Simulation summary

crystal  symmetry  system  theory  remark  result  measured
MgZn₂O₃  Cm, #8  +2% biaxial strain in the (010) plane, other dimensions held  HSE06@PBE  -  theoretical E_g^dir 2.978 eV  MgZn2O3 (alloy, P63mc): band gap 3.99 eV (film, optical transmission)
Hf₂SnSiO₈  I4̄m2, #119  -  r²SCAN+D3(BJ)-ATM  -  static ε_r 37.8  -
MnZrO3  R3c  -  PBEsol  not the ground state; doubtful  direction-averaged hole mass m_h (harmonic mean) 2.610 m₀  -
MgZn5Se3Te3  P3m1  +3.38% shear strain between [11-20] and [0001]  PBEsol  -  effective mass of electrons 0.12 m₀  -
InAlN₂  P3m1, #156  -0.75% biaxial strain in the (0001) plane  SevenNet-0 (machine-learned potential)  -  cell volume per atom 13.2 Å³ per atom  -
Fe₅Co₂Pt₂Ni  P4/mmm, #123  -1% uniaxial strain along [110]  SevenNet-l3i5 (machine-learned potential)  doubtful: it relaxed to a cell whose proportions differ from the given one's by over 8%  cell volume per atom 12.3 Å³ per atom  -
Al4SbP3  P-43m  -  PBE  -  theoretical E_g^dir 0.568 eV  -
Cs₂SnBr₃I₃  R3m, #160  +2% biaxial strain in the (11-20) plane  PBEsol  -  effective mass of electrons 0.24 m₀  -
NiAs-type BiPt  P63/mmc  -  PBE  -  cell volume per atom 23.6 Å³ per atom  volume 22.13 Å³/atom (diffraction)
Ge₂Ga₂Te₅  P3̄m1, #164  +1% biaxial strain in the (0001) plane  r²SCAN+rVV10  -  average in-plane stress (tensile positive) 0.961 GPa  -
Ti2NbMoC4  P2/m  on the lattice of Ti2HfMoC4  r2SCAN  -  mean nearest-neighbor separation 2.194 Å; mean Nb-site bond distance (CN = 6) 2.223 Å  -
MoSeTe  -  sheet, +3% biaxial strain in its plane  r²SCAN+rVV10  doubtful  density of states within about 0.2 eV of the Fermi energy 0.167 states/eV per atom  -
KNaFeF₄  I4mm, #107  -  PBEsol  -  highest spin moment of any atom 3.235 μ_B  -
Ag₂CeAs₂  P3̄m1, #164  -  r2SCAN  doubtful: it includes the strain energy of another functional's geometry  E_form -0.70 eV per atom  -
Au₄In₃Sn  Pmm2, #25  -1.2% uniaxial strain along [001]  CHGNet 0.3.0 (machine-learned potential)  doubtful: it relaxed to a cell whose proportions differ from the given one's by over 8%  strain energy per atom 0.088 meV per atom; axial stress under uniaxial loading (tensile positive) -0.078 GPa  -
WCr3O12  Pm  +1.5% biaxial strain in the (001) plane  rVV10  -  longest W–neighbour distance in the first coordination sphere 1.926 Å; lattice strain perpendicular to the (001) planes -2.180 %  -